First-principles data

Crystal, Space group, System, Functional, Remark, Result, measured
BiSbTe3, -, "sheet, two layers, turned 180°, Te over Bi", PBE+D3(BJ), -, calculated Eg 0.52 eV, -
ZrN, "P6_3/mmc, hexagonal", -, r2SCAN meta-GGA, -, volume per atom 12.1 Å³/atom, ZrN (Fm-3m): volume 11.99 Å³/atom (diffraction)
PbBr2, P42/mnm, -, DFT (PBEsol), -, volume per atom 37.2 Å³/atom, PbBr2 (Pnma): volume 30.34 Å³/atom (diffraction)
YGaN2, "P3m1, trigonal", -, PET-MAD-S 1.6 (machine-learned potential), -, volume per atom 14.9 Å³/atom, -
ordered In0.75Ga0.25Te0.25Se0.25S0.5, "P3m1, trigonal", "superlattice, 1/1 stacking", SCAN, -, electron effective mass m* 0.15 mₑ, -
ordered Ba0.5Sr0.5TiO3, "P4/mmm, tetragonal", "superlattice, 1/1 stacking", DFT (PBE), doubtful, harmonic average of the effective mass of holes over crystal directions 1.158 mₑ, -
PtNiSiGe, "P2_1, monoclinic", "superlattice, 2/2 stacking", PET-OMat-S (machine-learned potential), -, K0 144 GPa, -
SnBiSbTe4, -, nanosheet, PW91, -, ionisation energy 5.07 eV, -
CuPt-ordered In0.5Ga0.5Sb, -, -, PBE+D3(BJ), -, volume per atom 32.2 Å³/atom, -
WSSe, -, "sheet, two layers, turned 180°, S over W", PBE+D3(BJ), -, unit-cell edge length a 3.219 Å; mean NN distance 2.454 Å; vertical height h between the lowest and highest atoms 9.514 Å; vertical separation of the two layer centers 6.250 Å, -
Fe4PdPtNi2, "P4/mmm, tetragonal", "superlattice, 1/1 stacking", DFT (PBEsol), -, calculated density 11.02 g/cm³; mean NN distance 2.566 Å; unit-cell edge length a 3.629 Å; lattice parameter c 7.351 Å; mean nearest-neighbour (NN) distance of palladium for a coordination number of 12 2.576 Å; mean nearest-neighbour (NN) distance of platinum for a coordination number of 12 2.577 Å, -
L21 Ni2MnIn, -, -, PET-OMat-S (machine-learned potential), -, ΔHf -0.11 eV per atom, "formation enthalpy -98 kJ/mol (give or take 0.021, by direct reaction calorimetry)"
anatase-type ZrO2, I41/amd, -, DFT (PBE), -, unit-cell edge length a 4.032 Å; lattice parameter c 10.77 Å; calculated density 4.674 g/cm³; mean NN distance 2.084 Å; mean nearest-neighbour (NN) distance of zirconium for a coordination number of 6 2.111 Å, "ZrO2 (phase not stated): density 6.1 g/cm³ (ceramic, approximate value)"
B4AsPSb2, "R3m, rhombohedral", "superlattice, 1/1 stacking", revPBE, -, electron effective mass m* 0.32 mₑ, -
PtS2, -, "nanosheet, 180°-twisted bilayer, S-on-S stacking", HSE06@PBE, -, ionisation energy 6.62 eV, -
Ni2SnBi, "P-6m2, hexagonal", "superlattice, 3/3 stacking", r2SCAN meta-GGA, -, calculated density 10.23 g/cm³; mean NN distance 2.593 Å; unit-cell edge length a 4.018 Å; lattice parameter c 15.49 Å; mean nearest-neighbour (NN) distance of bismuth for a coordination number of 6 2.678 Å; mean nearest-neighbour (NN) distance of tin for a coordination number of 6 2.633 Å, -
ordered GeS0.5Te0.5, "Cm, monoclinic", -, r2SCAN0, -, calculated Eg 1.46 eV, -
BiScO3, "P6_3/mmc, hexagonal", -, DFT (PBE), -, harmonic average of the effective mass of holes over crystal directions 1.591 mₑ, -
AgCuAl, "I4mm, tetragonal", -, MACE-MPA-0 (machine-learned potential), -, volume per atom 14.7 Å³/atom, -
InS, -, "sheet, two layers, parallel, S over S", HSE06 hybrid DFT, -, electron affinity 4.29 eV, -
B2CTe, -, "nanosheet, 180°-twisted bilayer, B-on-B stacking", rev-vdW-DF2, -, unit-cell edge length a 3.070 Å; mean NN distance 1.801 Å; vertical height h between the lowest and highest atoms 9.436 Å; vertical separation of the two layer centers 6.321 Å, -
TiNbRe2, C2/m, -, LAK, -, ΔHf -0.33 eV per atom, -
Ta2TiWC2N2, "P3m1, trigonal", "superlattice, 1/1 stacking", PET-OMat-S (machine-learned potential), -, Hill shear modulus 154.4 GPa; aggregate Young's modulus Y (VRH) 393.3 GPa; elastic stiffness constant C11 460.6 GPa; elastic stiffness constant C12 131.7 GPa; elastic stiffness constant C13 226.7 GPa; elastic stiffness constant C33 562.3 GPa, -
SrNaInHg, "P4/nmm, tetragonal", "superlattice, 1/1 stacking", r2SCAN meta-GGA, -, ΔHf -0.36 eV per atom, -